Simulation summary

BiC$_{2}$La$_{6}$Sb in #225; HSE06 hybrid DFT; theoretical E$_{g}$: 0.00 eV
Cd$_{5}$Pb$_{2}$S$_{6}$Se in #160; DFT (PBEsol) (remark: doubtful); electron effective mass: 0.95 mₑ
Pd2CoSn in F-43m; BEEF-vdW; net magnetization: 0.34 μB per atom
Cd$_{6}$S$_{5}$Te in #146, -0.5% uniaxial deformation along [1$\bar{1}$00]; DFT (PBEsol); electron effective mass: 0.10 mₑ
ordered HgSe$_{0.8}$Te$_{0.2}$ in #156, -1.5% uniaxial deformation along [0001]; r2SCAN meta-GGA; average transverse strain: 0.465 %
copper gallium sulfide in #46; r2SCAN meta-GGA; average volume per atom: 18.7 Å3/atom; vs expt.: CuGaS2 (I-42d): volume 18.72 Å³/atom (diffraction)
Rn in #194; rVV10; theoretical E$_{g}$: 4.30 eV
Ba2Zr2N5 in P4/mmm, on the lattice of Ba2Zr2O5; DFT (PBEsol); K$_{0}$: 141 GPa
FrLiHgS2 in I-4m2; PET-MAD-S 1.6 (machine-learned potential); average volume per atom: 27.5 Å3/atom
LiIn3As2S2 in P-4m2; BEEF-vdW; E$_{f}$: -0.60 eV per atom
CCoFe$_{2}$Y in #123; r2SCAN meta-GGA (remark: doubtful: the cell is unstable against strain in DFT); elastic stiffness constant C$_{11}$: 103.1 GPa; elastic stiffness constant C$_{12}$: 232.2 GPa; elastic stiffness constant C$_{13}$: 93.92 GPa; elastic stiffness constant C$_{33}$: 205.4 GPa; elastic stiffness constant C$_{44}$: -113.1 GPa
Co$_{5}$IrMo$_{2}$ in #38, [010]–[100] shear strain: +2.25%; rev-vdW-DF2; net magnetization: 0.20 μB per atom